Simulation summary

compound; symmetry; case; functional; remark; result; experiment
ZrAs; Cmcm; -; DFT (r2SCAN); -; formation energy from the elements -1.05 eV/atom; -
trigonal Co6 Cu3 Li1 O12; P3̄1m, trigonal; -; DFT (r2SCAN); the magnetic order is undecided; "highest magnetic moment on any atom 0.20 Bohr magnetons; magnetic polarization J 0.01 T; absolute spin polarisation at the Fermi level 22 %; energetic preference for ferromagnetism over the lowest-lying alternative ordering -2.1 meV per magnetic atom"; -
Ni(C4H6N8)(N3)2; P-1; -; DFT (r2SCAN); -; formation energy from the elements 0.24 eV/atom; -
monoclinic Se3 Zr2; C2/m, monoclinic; -; r2SCAN+rVV10; -; "crystal elongation from the Wulff construction 1.09; flatness of the equilibrium crystal shape 1.05; Wulff area fraction of the main facet family 34 %; mean specific surface energy of the Wulff polyhedron 0.73 J/m^2; formation energy at a particle size of 5 nm -1.452 eV/atom; sphericity (Wulff construction) 0.90"; -
orthorhombic C1 Mo2; Pnnm, orthorhombic; -; DFT (r2SCAN); -; "shear modulus 159 GPa; Young's modulus (Y) 406 GPa"; "C1 Mo2 (Pbcn): shear modulus = 139 GPa (ultrasonic pulse-echo); C1 Mo2 (phase not stated): Young's modulus = 533 GPa (ceramic, 298 K)"
Li4GaAl3O8; R-3m; -; DFT (r2SCAN); -; compression modulus 152 GPa; -
tetragonal Cd1 Cu2 O4; I4₁/a, tetragonal; -; DFT (r2SCAN); -; calculated band gap Eg 0.60 eV; -
trigonal B1 Hf1 In1; P3̄m1, trigonal; -; DFT (r2SCAN); -; volume 16.3 A^3/atom; -
Pd9Zn9Si2; P21/c; -; DFT (PBEsol); -; formation energy from the elements -0.50 eV/atom; -
monoclinic Na1 S4 Si1 Sr4; C2, monoclinic; -; DFT (r2SCAN); -; "density ρ 3.27 g/cc; energy relative to competing phases 34 meV per atom; atomization energy per atom 4.42 eV/atom"; -
tetragonal Bi2 O8 S1 Si1; I4̄, tetragonal; -; r2SCAN+rVV10; -; net magnetic moment μ 0.00 μB/atom; -
Ir4B3H; I4/mcm; -; DFT (PBEsol); -; formation energy from the elements 0.11 eV/atom; -
rhombohedral Hf1 Lu2 O4 Se1; R3̄m, rhombohedral; -; DFT (r2SCAN); -; "shear modulus 83 GPa; Young's modulus (Y) 213 GPa"; -
MnNiSn; Cmcm; (130) surface; DFT (r2SCAN); -; WF 4.55 eV; -
hexagonal C4 Hf6 Pb3; P6₃/mmc, hexagonal; -; DFT (r2SCAN); -; net magnetic moment μ 0.00 μB/atom; -
tetragonal Al5 Cu2 Mn9; P4mm, tetragonal; -; DFT (r2SCAN); -; compression modulus 76 GPa; -
rhombohedral C1 N4 Y2 Zr3; R3m, rhombohedral; -; DFT (r2SCAN); -; formation energy from the elements -1.78 eV/atom; -
tetragonal ordered In₀.₂₅Ga₀.₇₅N; I4̄2m, tetragonal; -; DFT (r2SCAN); -; formation energy from the elements -0.46 eV/atom; -
orthorhombic Al2 Ba1 Te4; Cccm, orthorhombic; -; r2SCAN+rVV10; -; calculated band gap Eg 1.96 eV; -
cubic Laves phase LaAl₂; -; elements: metals; DFT (r2SCAN); -; minimum anti-site pair energy 3.50 eV; -
triclinic Ir2 Pd1 Ru1 Te8; P1̄, triclinic; -; r2SCAN+rVV10; -; formation energy from the elements -0.31 eV/atom; -
monoclinic Ga1 Ge2 Ni6 Sb1; P2₁/c, monoclinic; -; DFT (r2SCAN); -; formation energy from the elements -0.27 eV/atom; -
thortveitite-type Y₂Si₂O₇; -; -; an optimally tuned hybrid (PBE-based); -; "SR exact-exchange weight from optimal tuning 33.1 %; position variance ⟨r²⟩ − ⟨r⟩² of the tuning Wannier function 0.95 Å²"; -
In8Te; P-3m1; (01-12) surface; r2SCAN+rVV10; -; WF 4.13 eV; -